## HgZn₂SeTe₂ (P3m1), +1.5% isotropic strain within the (10-10) plane
r2SCAN results
cell volume per atom: 29.3 Å^3/atom

## ε-silver vanadium oxide
PBE results
ΔHf: -1.94 eV per atom

## TiCuAl (P3m1)
PET-OMat-S (machine-learned potential) results
Hill-averaged shear modulus GH: 30.95 GPa
E_Hill: 83.93 GPa
elastic tensor component C11: 143.4 GPa
elastic tensor component C12: 60.78 GPa
elastic tensor component C13: 65.39 GPa
elastic tensor component C33: 220.1 GPa

## AuCuAl₂O₄ (gold copper aluminum oxide) (P-6m2), at 9 GPa
PBEsol results
cell volume per atom: 10.0 Å^3/atom

## Sr₃Ru₂CrO₉ (strontium ruthenium chromium oxide) (Cmcm)
PBE+U results
magnetic moment: 0.00 μB/atom

## intermetallic LaCu₂ (P6/mmm), at 1.5 GPa
PBEsol results
cell volume per atom: 19.3 Å^3/atom
experiment: LaCu2 (P6/mmm) at ambient pressure: volume 20.76 Å³/atom (diffraction)

## ZnGeTi2O6 (R3), -3% biaxial strain in the (0001) plane
r2SCAN results
remark: doubtful
E_strain: 13.59 meV/atom

## CaPt5 (P6/mmm)
PBEsol results
cell volume per atom: 17.8 Å^3/atom

## MgZnO₂ (magnesium zinc oxide) (Cm), +1.2% [010] uniaxial strain
rigid-ion Morse (force field) results
cell volume per atom: 11.9 Å^3/atom

## FeIr₂Ni₄Ge (iron iridium nickel germanide) (P4/mmm)
MACE-MPA-0 (machine-learned potential) results
bulk modulus B: 221 GPa

## intermetallic FeCoGa₂ (P4/mmm), -3.6% [110] uniaxial strain
PBEsol results
mean strain normal to the load axis: 1.158 %

## Co2GeSi (Pmn21)
PBEsol results
density ρ: 7.536 g/cm3
mean nearest-neighbor separation: 2.290 Å
cell length a: 2.967 Å
b: 5.411 Å
cell parameter along the c axis: 5.999 Å
Co-site bond length averaged over the 10 nearest neighbours: 2.522 Å

## Bi₃SbS₃Te₃, nanosheet, under an in-plane biaxial strain of +2%
PBE results
remark: doubtful
E_vac − E_VBM: 5.78 eV

## Sn₂SSe (Pmn2₁), +3% isotropic strain within the (010) plane
LDA results
harmonic mean of the directional hole effective masses: 0.564 m_0

## AlBAsSb (R3m)
PBE results
cell volume per atom: 21.2 Å^3/atom

## CsKSnCl6 (P42/mmc)
PBEsol results
cell volume per atom: 29.0 Å^3/atom